Simulation summary

ordered Al1.5Ga0.5O3 (space group R3) by PBEsol => volume 8.9 Å^3/atom
TaNbO5 (space group P2/m) by PBEsol => hole effective mass m_h* harmonically averaged over directions 1.747 m₀
zincblende aluminium phosphide (space group F-43m) by GLLB-SC => hole effective mass m_h* harmonically averaged over directions 0.393 m₀
Cd3B2Sn3C2 (space group P-6m2) by PBE => volume 18.4 Å^3/atom
MnCoAl2 (space group P4/mmm), -2.4% biaxial strain in the (110) plane by optB88-vdW => computed bandgap 0.00 eV
Ti2Fe4SnC (space group P4/mmm), -1.2% biaxial strain in the (100) plane by PBE => density of states at the Fermi level 0.142 states/eV per atom
YPb3 (space group Pm-3m) by AM05 => volume 27.9 Å^3/atom [observed: volume 27.89 Å³/atom (diffraction)]
Cs2Pb2Br3Cl3 (space group R-3m) by PBEsol => computed bandgap 1.55 eV [observed: CsPbBr1.5Cl1.5 (alloy, Pnma): band gap 2.72 eV]